With DFT-PBEsol, we obtain for Nb2Ta4C3 (P3m1, #156) an average DOS within approximately ±0.2 eV of the Fermi level of 0.250 states/eV per atom, a Hill shear modulus of 136.3 GPa, a Hill-averaged Young's modulus of 348.0 GPa, an elastic modulus C11 of 473.6 GPa, an elastic modulus C12 of 161.1 GPa and an elastic modulus C13 of 142.4 GPa. Calculations on AsTe (Fm-3m) (+1% uniaxial strain along [001]) with DFT (LDA) yield an average DOS within approximately ±0.2 eV of the Fermi level of 0.502 states/eV per atom, an average electron speed at the Fermi level of 15.68 10⁵ m/s, a strain energy per atom of 1.146 meV/atom and a uniaxial tensile stress (negative in compression) of 1.547 GPa. With DFT-HSE06, we obtain for CuAu-type PtNi (+1.2% biaxial strain in the (100) plane) an average DOS within approximately ±0.2 eV of the Fermi level of 0.366 states/eV per atom, a spin polarisation of the electronic states near the Fermi level of -39.33 %, a maximum site-projected spin moment of 1.308 Bohr magnetons, a strain energy per atom of 4.803 meV/atom and a mean biaxial stress (tension positive) of 4.721 GPa. Measurements on unstrained Ni0.5Pt0.5 (alloy, Fm-3m) find an ordered moment of 0.28 μB (for Ni, magnetic diffuse neutron scattering). With sX-LDA, we obtain for Y3O (R-3c, #167) an average DOS within approximately ±0.2 eV of the Fermi level of 0.941 states/eV per atom. Calculations on calcium titanium sulfide (CaTiS3) (Pm-3m, #221) with DFT-r2SCAN yield an average DOS within approximately ±0.2 eV of the Fermi level of 0.215 states/eV per atom. With BLYP, we obtain for Co6VGe (P4/mmm, #123) (-1.5% biaxial strain in the (001) plane) an average DOS within approximately ±0.2 eV of the Fermi level of 1.143 states/eV per atom, a spin polarisation of the electronic states near the Fermi level of -58.25 % and a maximum site-projected spin moment of 1.430 Bohr magnetons. With HISS, we obtain for SnZn4Cu5 (P4/mmm, #123) an average DOS within approximately ±0.2 eV of the Fermi level of 0.212 states/eV per atom. With vdW-DF-C09, we obtain for Al6WTa (C2/m, #12) an average DOS within approximately ±0.2 eV of the Fermi level of 0.406 states/eV per atom. Calculations on W2S3 (P2_1/m, #11) (-0.5% biaxial strain in the (001) plane) with DFT-PBEsol yield an average DOS within approximately ±0.2 eV of the Fermi level of 0.402 states/eV per atom, a strain energy per atom of 0.656 meV/atom and a mean biaxial stress (tension positive) of -1.153 GPa. Calculations on Au3Ta (Pmmn, #59) with DFT-HSE06 yield an average DOS within approximately ±0.2 eV of the Fermi level of 0.242 states/eV per atom. With DFT (LDA), we obtain for YRhC (P42/mmc) an average DOS within approximately ±0.2 eV of the Fermi level of 0.503 states/eV per atom. Calculations on MoNb2Se4Te2 (P3m1, #156) (-1.5% uniaxial strain along [1-100], other dimensions held) with OFR2 yield an average DOS within approximately ±0.2 eV of the Fermi level of 0.784 states/eV per atom.